{"formula": "tetragonal LaCuGa3", "sg": "I4mm, No. 107", "case": "+2% uniaxial strain along [110]", "xc": "DFT-r2SCAN", "mean atomic volume [Å3/atom]": 19.3, "expt.": "unstrained LaCuGa3 (I4mm): volume = 19.17 Å³/atom (293 K, diffraction)"}
{"formula": "cubic MgZrIrAl", "sg": "F-43m, No. 216", "xc": "rSCAN", "hole conductivity effective mass (directional harmonic mean) [m₀]": 0.604}
{"formula": "L12-ordered Fe3Pt", "xc": "PBEsol+SOC", "DOS near E_F (about ±0.2 eV) [states/eV per atom]": 1.137, "largest atomic spin magnetic moment [Bohr magnetons]": 2.566, "largest magnitude of the atomic orbital moment μ_L [Bohr magnetons]": 0.083, "expt.": "ordered moment = 2.7 μB (Cu3Au type, for Fe, 4.2 K, atomically ordered)"}
{"formula": "LiNa2F6", "sg": "P321", "xc": "DFT-r2SCAN", "DOS near E_F (about ±0.2 eV) [states/eV per atom]": 1.693}
{"formula": "triclinic C10H6S2", "sg": "P-1, No. 2", "case": "at 2 GPa", "xc": "rVV10", "lowest optical phonon frequency at Γ (imaginary shown as negative) [cm^-1]": 46.91}
{"formula": "trigonal TiZrS2Se2", "sg": "P-3m1, No. 164", "xc": "rev-vdW-DF2", "elastic stiffness c33 [GPa]": 44.59, "elastic stiffness c44 [GPa]": 14.19, "Poisson's ratio (Voigt–Reuss–Hill average)": 0.216}
{"formula": "triclinic WSBr4 (tungsten thiotetrabromide)", "sg": "P-1, No. 2", "xc": "r2SCAN+rVV10", "calculated minimum vertical band gap [eV]": 1.534}
{"formula": "tetragonal CsAg2OCl", "sg": "P4/mmm, No. 123", "case": "on the lattice of CsK2OCl", "xc": "DFT-PBEsol", "avg. NN distance r_NN [angstrom]": 2.799, "average of the 2 shortest interatomic distances from the Ag site [angstrom]": 2.516}
{"formula": "CsGeO6Cl", "sg": "P312", "xc": "DFT-HSE06", "calculated minimum vertical band gap [eV]": 4.395}
{"formula": "monoclinic ZnYGaSe2Te2", "sg": "C2, No. 5", "xc": "PET-OMat-S (machine-learned potential)", "ΔE_f [eV/atom]": -0.80}
{"formula": "beta-lithium orthotantalate", "xc": "HSE12", "calculated E_g [eV]": 6.71, "expt.": "smallest direct gap = 4.85 eV (diffuse reflectance)"}
{"formula": "monoclinic Sn3C4", "sg": "C2/m, No. 12", "xc": "PET-OMAD-S (machine-learned potential)", "remark": "without LO-TO splitting", "ω_max(Γ) [cm^-1]": 966}